Computed values

TiVSe3Te in Cm, monoclinic by OFR2 (remark: doubtful) -> density of states within about 0.2 eV of the Fermi level 0.453 states/eV per atom
blue gold (In2Au), +0.75% [111] uniaxial strain by SCAN+rVV10 -> density of states within about 0.2 eV of the Fermi level 0.282 states/eV per atom, mean Fermi velocity 12.76 10⁵ m/s, energy relative to the unstrained cell -1.217 meV/atom, uniaxial stress, positive in tension -0.664 GPa
Bi2TeO6 in Cmce, orthorhombic, -1% (100) biaxial strain by GAM -> volume 14 Å³/atom
CaSrB4C4 in P4/nbm, tetragonal by DFT-HSE06 -> formation energy -0.4 eV/atom
CaNbB4 in P6/mmm by DFT-r2SCAN (remark: without LO-TO splitting) -> highest zone-center phonon frequency 782 cm-1
PtEu in P63/mmc, hexagonal by DFT-HSE06 -> density of states within about 0.2 eV of the Fermi level 0.278 states/eV per atom, spin polarisation near the Fermi level 18.97 %, shear modulus (Hill average) 26.58 GPa, Young's modulus (Hill average) 69.80 GPa, elastic constant C11 86.53 GPa, elastic constant C12 41.51 GPa
FeCo7 in P-6m2 by DFT-PBEsol -> density of states within about 0.2 eV of the Fermi level 0.950 states/eV per atom, spin polarisation near the Fermi level -57.32 %, shear modulus (Hill average) 105.1 GPa, Young's modulus (Hill average) 274.5 GPa, elastic constant C11 389.3 GPa, elastic constant C12 202.2 GPa
InKI3 in R-3, rhombohedral by N12 -> elastic constant C13 8.45 GPa, elastic constant C33 14.31 GPa, elastic constant C44 5.39 GPa, Poisson's ratio (Hill average) 0.329, longitudinal speed of sound in a polycrystal 2.055 km/s, transverse speed of sound in a polycrystal 1.037 km/s
Ni2CoPt12 in I4/m, tetragonal by BEEF-vdW -> density of states within about 0.4 eV of the Fermi level 1.380 states/eV per atom, spin polarisation near the Fermi level -26.27 %, largest spin moment on one atom 1.999 μB
Ge2H4O2SSe in Pc, monoclinic, P = 1 GPa by optB88-vdW -> mean electron effective mass 0.67 m_e
Cd2PbSeTe2 in P3m1, trigonal, P = 2 GPa by SCAN+rVV10 -> calculated smallest direct gap 0.653 eV
HgBe4SSe4 in R3m by DFT-HSE06 -> calculated band gap 1.6 eV
Ga3InBAs5 in R3m, rhombohedral, P = 8 GPa by rVV10 -> density of states within about 0.2 eV of the Fermi level 0.034 states/eV per atom
Pt2VS2Se4 in P-3m1, trigonal, (10-10)-layered antiferromagnetic order by r²SCAN+D3(BJ) -> net magnetic moment 0.0 μB/atom
ZrHfSTeSe2 in Pm, monoclinic, -2.25% (100) biaxial strain by rev-vdW-DF2 -> calculated band gap 0.0 eV
ordered In0.5Al0.5Se in P4/mmm, tetragonal by DFT-r2SCAN -> volume 23 Å³/atom
Sn2Pd7InAu2 in Cm, monoclinic, P = 20 GPa by DFT-HSE06 -> calculated band gap 0.0 eV
NaP3O8 in C2/m, monoclinic, -3% [001] uniaxial strain, lateral dimensions fixed by DSH -> calculated band gap 9.3 eV
Cs3H2F in Immm by DFT (LDA) (remark: doubtful) -> mean electron effective mass 0.84 m_e
InZn2Gd2 in P4/mbm, tetragonal, using the Gd2Cu2In cell parameters by DFT-HSE06 -> calculated band gap 0.0 eV
ZrHf2S5Se in P3m1, trigonal by MN15-L -> hole mass (harmonic mean over directions) 0.355 m_e, median energy of the optical transitions 4.895 eV
Mg3HgZnS5 in R3m by DFT-HSE06 -> volume 23 Å³/atom
C8H10N14O4 in P-1, -1% biaxial strain in the (001) plane by r²SCAN+D4 -> volume 10 Å³/atom; vs experiment: unstrained C8H10N14O4 (P-1): volume 9.96 Å³/atom (150 K, diffraction)
Mn2NbS6 in C2/m, monoclinic by rVV10 -> bulk modulus 42 GPa